{"compound": "MgSnN2", "space_group": "R3m", "expt.": "MgSnN2 (alloy, Fm-3m): band gap = 2.3 eV", "method": "PBEsol0", "calculated band gap [eV]": 1.2}
{"compound": "Br5ClCsPdRb", "space_group": "Imm2", "method": "rev-vdW-DF2", "remark": "doubtful", "mean electron mass [m_e]": 0.48}